Simulation summary

Crystal & Symmetry & System & Theory & Remark & Volume [Å³/atom] & experiment \\
\hline
ordered MoS$_{1.5}$Se$_{0.5}$ & P$\bar{6}$m2, No. 187 & P-6m2 order with 15% unlike pairs & PET-MAD-S 1.6+D3(BJ) (machine-learned potential) & - & 18.5 & - \\
intermetallic MgSc$_{2}$Al & Fm$\bar{3}$m, No. 225 & - & PBEsol & - & 20.3 & - \\
DyTaO4 & P2/c & -2% uniaxial strain along [010] & PBEsol & not the ground state & 12.1 & unstrained DyTaO4 (P2/c): volume = 12.36 Å³/atom (diffraction) \\
ordered SnS$_{0.5}$Se$_{1.5}$ & P3m1, No. 156 & -0.75% biaxial strain in the (0001) plane & PBE+D3(BJ) & - & 24.6 & - \\
GeC$_{7}$ & P$\bar{4}$3m, No. 215 & +0.5% biaxial strain in the (001) plane & PBEsol & - & 7.1 & - \\
CoZrH$_{3}$ (cobalt zirconium hydride) & Cmcm, No. 63 & no spin & rev-vdW-DF2 & - & 7.8 & - \\
Cu$_{3}$TaSe$_{3}$S & R3m, No. 160 & +0.5% biaxial strain in the (11-20) plane & PET-OMAD-S (machine-learned potential) & - & 21.6 & - \\
hexagonal GeSb4Te7 & P-3m1 & - & PBE+D2 & - & 31.0 & - \\
intermetallic MoGa & P2$_{1}$3, No. 198 & - & PET-MAD-S 1.6 (machine-learned potential) & - & 15.2 & - \\
TaW2 & I4/mmm & - & PET-MAD-S 1.6 (machine-learned potential) & - & 16.5 & - \\
intermetallic Ba$_{2}$Sn & Pnma, No. 62 & - & PBE & - & 45.0 & - \\
K2CaC2O6 & R-3m & - & LDA & - & 12.7 & volume = 13.80 Å³/atom (diffraction) \\
intermetallic Au$_{2}$CuSn$_{3}$ & C2/m, No. 12 & +1.5% biaxial strain in the (001) plane & PBE & - & 22.6 & - \\
PtNi$_{3}$Ge$_{2}$Si$_{2}$ & Amm2, No. 38 & - & PBE & - & 13.4 & - \\
Ga$_{3}$PSb$_{2}$ & P3m1, No. 156 & +1% uniaxial strain along [11-20] & PBEsol & - & 25.8 & - \\
RuGe (ruthenium germanide) & Pm$\bar{3}$m, No. 221 & -1.2% uniaxial strain along [001] & PBE & - & 14.1 & - \\